## germanium difluoride (Pnma)
HSE06 results
calculated band gap: 5.70 eV

## intermetallic Sr$_{3}$Ag$_{2}$Zn$_{4}$Ga$_{6}$ (I4/mmm)
PBE results
volume: 21.4 Å³ per atom

## beta-boron oxide
r2SCAN+rVV10 results
calculated band gap: 9.36 eV
expt.: B2O3 (amorphous): optical gap = 7.2 eV

## LuCo4Au (F-43m)
r²SCAN results
density: 12.15 g/cm³
energy above competing phases: 157 meV/atom
cohesive energy: 4.60 eV/atom
states at Fermi level: 0.91 per eV per atom

## KCuSeF (P4/nmm)
r²SCAN results
density: 3.85 g/cm³
cohesive energy: 3.50 eV/atom
states at Fermi level: 0.36 per eV per atom

## cesium silver antimony chloride double perovskite (Fm$\bar{3}$m)
r2SCAN+rVV10 results
density: 3.93 g/cm³
energy above competing phases: -14 meV/atom
cohesive energy: 3.13 eV/atom

## cadmium hafnium oxide (Cd$_{3}$Hf$_{2}$O$_{7}$) (Cmc2$_{1}$)
an optimally tuned hybrid (PBE-based) results
tuned share of exact exchange at short range: 23.7 %
spread of the Wannier function that it's tuned on: 1.67 Å²

## rhodium monoarsenide (P2$_{1}$3)
PBE results
volume: 15.5 Å³ per atom
expt.: RhAs (Pnma): volume = 15.09 Å³/atom (diffraction)

## calcium lead osmium oxide (CaPb$_{2}$OsO$_{6}$) (P2$_{1}$/c)
r²SCAN results
density: 8.86 g/cm³
energy above competing phases: -13 meV/atom
cohesive energy: 4.95 eV/atom
states at Fermi level: 0.21 per eV per atom

## Ba2YHO3 (P4/nmm)
r²SCAN results
volume: 18.9 Å³ per atom

## lead thorium oxide (PbThO$_{3}$) (P2$_{1}$/m)
r²SCAN results
volume: 17.7 Å³ per atom

## manganese silicon nitride (Pna2$_{1}$)
HSE06 results
calculated band gap: 3.87 eV
expt.: band gap = 3.5 eV (powder, diffuse reflectance)

## alpha-lithium aluminum hydride
r²SCAN results
energy of formation: -0.20 eV per atom
expt.: formation enthalpy = -117 kJ/mol (monoclinic, 298.15 K)

## cesium lithium mercury sulfide (CsLi$_{3}$Hg$_{2}$S$_{4}$) (I$\bar{4}$m2)
r²SCAN results
energy of formation: -1.00 eV per atom

## Ba2Sr3O5 (I4/mmm)
AFQMC on cohesion (with the RPA's size correction) results
cohesive energy by AFQMC: 5.14 eV per atom
share of the cohesive energy that comes from correlation: 38 %

## potassium sodium aluminum sulfide (KNaAl$_{2}$S$_{4}$) (P2$_{1}$)
HSE06 results
calculated least direct gap: 4.63 eV